Calculated properties

## HfPdGe (F-43m)
r²SCAN results
atomic volume: 18.9 Å^3/atom

## Ba9Sr11O20 (R-3m)
r²SCAN results
atomic volume: 18.9 Å^3/atom

## Eu2TeI2 (P-3m1)
r2SCAN+rVV10 results
atomic volume: 39.9 Å^3/atom

## Li4Eu3Sb4 (Immm)
r²SCAN results
atomic volume: 24.7 Å^3/atom

## K2AgInF6 (Fm-3m)
r²SCAN results
atomic volume: 17.3 Å^3/atom

## RbAuCl3 (C2/m)
r2SCAN+rVV10 results
atomic volume: 28.8 Å^3/atom

## NaCrON (Pna21)
r²SCAN results
atomic volume: 13.2 Å^3/atom

## NaCd2 (I4/mmm)
r²SCAN results
atomic volume: 23.2 Å^3/atom

## karrooite (MgTi2O5) (Cmcm)
r2SCAN+U results
atomic volume: 11.4 Å^3/atom
observed: volume = 11.37 Å³/atom (diffraction)

## full-Heusler Ru2TaGa
r²SCAN results
atomic volume: 14.5 Å^3/atom

## AgInSn2S6 (C2/m)
HSE06 results
atomic volume: 24.4 Å^3/atom

## BaYCuTe3 (Cmcm)
GGA-PBE results
atomic volume: 31.7 Å^3/atom
observed: volume = 30.44 Å³/atom (diffraction)

## Mg5Ag (P63/mmc)
r²SCAN results
atomic volume: 21.5 Å^3/atom

## GeSb3AsTe4 (P3m1)
r2SCAN+D4 results
atomic volume: 29.5 Å^3/atom

## Li2ZnBe2Se4 (I-42m)
r2SCANh results
atomic volume: 18.4 Å^3/atom

## KBiP2Se6 (P21)
r2SCAN+rVV10 results
atomic volume: 27.0 Å^3/atom
observed: volume = 27.13 Å³/atom (diffraction)